Calculated properties

In experiments on NbO2F (alloy, Pm-3m), the band gap is 3.1 eV (diffuse reflectance). With HSE, we obtain for niobium dioxide fluoride (space group Amm2, No. 38) a calculated Eg of 3.2 eV.
With r²SCAN, we obtain for TiMn2Pt (space group F-43m) a ΔHf of -0.5 eV atom⁻¹.
Calculations on VSbO3 (space group R-3, No. 148) with r2SCAN+rVV10 yield a calculated min. direct gap of 0.67 eV.
With r²SCAN, we obtain for Na5(BF4)2F3 (space group P3, No. 143) a ΔHf of -3.0 eV atom⁻¹.
Calculations on GdCu4Au (space group F-43m, No. 216) with r²SCAN yield a density of 11.31 g/cm3, an energy above the lowest-energy combination of other phases of -17 meV/atom, a cohesive energy (E_coh) of 4.15 eV atom⁻¹ and a DOS(EF) of 0.49 per eV per atom.
With r²SCAN, we obtain for Z phase (CrNbN) a maximum local magnetic moment of 1.33 μB, a Js of 0.00 T, a Fermi-level spin polarization magnitude of 0.0 % and an energy advantage of parallel spin alignment over the best alternative arrangement of -48 meV per magnetic atom.
With r2SCAN+U, we obtain for Sr3LaCrTc3O12 (space group P1, No. 1) a maximum local magnetic moment of 2.32 μB, a Js of 0.00 T and an energy advantage of parallel spin alignment over the best alternative arrangement of -239.5 meV per magnetic atom.
As measured, LiH2PO4 (Pna21) has a volume of 10.29 Å³/atom (diffraction). Calculations on lithium phosphate monobasic (space group P42cm, No. 101) with r2SCAN+D4 yield an average volume per atom of 10 A^3/atom.
With r²SCAN, we obtain for Nb6AlSn (space group Pm-3, No. 200) a ΔHf of -0.2 eV atom⁻¹.
Experiment gives Li3TaO4 (C2/c) a volume of 9.43 Å³/atom (293 K, diffraction). With r²SCAN, we obtain for trilithium tantalate (space group Pmn21, No. 31) an average volume per atom of 11 A^3/atom.
With HSE, we obtain for RbLi2Bi (space group Fm-3m, No. 225) a calculated Eg of 1.1 eV.
Calculations on TiMnH4 (space group R-3m, No. 166) with r²SCAN yield a maximum local magnetic moment of 3.30 μB, a Js of 0.00 T, a Fermi-level spin polarization magnitude of 0.0 % and an energy advantage of parallel spin alignment over the best alternative arrangement of -163 meV per magnetic atom.